At the DFT (PBE) level, monoclinic PdNi3Ge2Si2 in #6 shows an average volume per atom of 13.7 Å³/atom.

According to TPSS, Hf substituting for Sc (site 1 of 2) in YSc2InN4 in P4mm (1 in 8) (remark: doubtful) has a net spin magnetisation per cell of 0.333 μ_B and a maximum spin magnetic moment on a single atom of 0.037 μ_B.

According to DFT (PBE), the (010) surface of orthorhombic WGeSi in #42 (thickness t = 20.9 Å) has a surface energy γ of 1.90 J m-2.

At the DFT (PBEsol) level, the (11-20) surface of rhombohedral Ge4Si3C in #160 (thickness t = 5.6 Å) (remark: doubtful) shows an average DOS within approximately ±0.2 eV of the Fermi level of 0.287 states/eV per atom.

According to DFT (PBEsol), N at the O position in double perovskite Ba2ZnMoO6 (1 out of 24) has a maximum spin magnetic moment on a single atom of 0.242 μ_B.

According to DFT (PBEsol), A15 Nb3Pb in Pm-3n has an average DOS within approximately ±0.4 eV of the Fermi level of 1.178 states/eV per atom.

At the DFT-LDA level, the (11-20) surface of rhombohedral Ga2Al2SbAs3 in #160 (thickness t = 4.1 Å) shows an ionisation energy of 5.40 eV.

According to PBE0@PBE, the (11-20) surface of LiNbO3-type lithium tantalate (thickness t = 7.7 Å) has a computed energy band gap of 5.67 eV. Measurements on bulk LiTaO3 (R3c) find a band gap of 4.8 eV (powder, UV-vis diffuse reflectance).

According to r2SCAN meta-GGA, the (100) surface of orthorhombic HfSnO4 in #65 (thickness t = 6.8 Å) has a computed direct band gap of 2.434 eV.

According to PET-OMat-S (machine-learned potential), Zn at the Ga position in monoclinic InGa2Al3P6 in #8 (1 out of 6) has an energy of substitution of 0.63 eV.

According to r2SCAN meta-GGA, tetragonal vanadyl molybdate in #85 has an average DOS within approximately ±0.4 eV of the Fermi level of 0.027 states/eV per atom, a spin polarisation near the Fermi level of 59.96 % and a maximum spin magnetic moment on a single atom of 0.967 μ_B. Experimentally, VMoO5 (P4/n) has an ordered moment of 0.41 μB (for V, 2 K, neutron powder diffraction).

At the SevenNet-l3i5 (machine-learned potential) level, BaPbZrSnO6 in F-43m shows an average volume per atom of 14.8 Å³/atom.

At the DFT (PBE) level, a (010) film of Ga2Se3 (about 12 Å thick) shows an ionisation energy of 5.45 eV.

According to DFT (PBEsol), a neutral Te-on-In antisite (next to 1 In, 2 Se and 1 Te) in In2Ga2S2TeSe in P31m (24-atom cell) has a computed E_gap (HOMO-LUMO) of 0.000 eV.

According to DFT (PBE), the (11-20) surface of trigonal CoCuAl in #156 (thickness t = 5.3 Å) has a surface energy γ of 1.46 J m-2.

At the revPBE level, the (11-20) surface of BaCaGa4P4 in P-3m1 (5.9 Å film) shows a work function φ of 3.46 eV.

According to DFT (PBEsol), Sb at the Si position in cubic cesium hexafluorosilicate in #225 (1 out of 4) has an energy of substitution of 6.02 eV.

According to DFT (PBEsol), neutral antisite Ti on the Hf sublattice in orthorhombic HfTiSi4 in #38 (simulation box of 30 atoms) has an average outward displacement of the defect's nearest neighbors of -0.043 Å and a maximum change in position of a host atom of 0.064 Å.

According to DFT (PBEsol), B1 zinc oxide has a computed widest band gap in the vicinity of the Fermi level of 0.875 eV and a computed E_gap (HOMO-LUMO) of 0.875 eV. Measurements on ZnO (P63mc) find a band gap of 3.2 eV (bulk).

According to DFT (PBEsol), Sb at the Se position (site 1 of 2) in rhombohedral Cd5S3Se2 in #160 (12.5% Sb substitution) (remark: doubtful: the moment doesn't fit the electron count, so bands are partly filled on this k-mesh) has a net spin magnetisation per cell of 0.556 μ_B and a maximum spin magnetic moment on a single atom of 0.122 μ_B.

According to DFT (PBEsol), the (111) surface of L12 Ni3Fe in Pm-3m (4.0 Å film) (remark: doubtful) has a spin polarisation near the Fermi level of -74.09 %.

According to PBEsol+D3(BJ), the (010) surface of Ga3As2Sb in Imm2 (6.2 Å film) has a work function φ of 4.57 eV.

At the PET-OMat-S (machine-learned potential) level, a neutral S vacancy (site 3 of 3) in monoclinic Mo4Se4TeS3 in #8 (vs. pure elements, 24 atoms/cell) (remark: doubtful: it includes the strain energy of another functional's geometry) shows an E_f of 2.89 eV.

According to DFT (PBE), the (11-20) surface of HfZr in P-6m2 (9.7 Å film) has a mean nearest-neighbour (NN) spacing of 3.046 Å, a separation of the film's two opposite outermost atomic planes of 7.794 Å and a separation of the closest pair of atoms of 3.010 Å.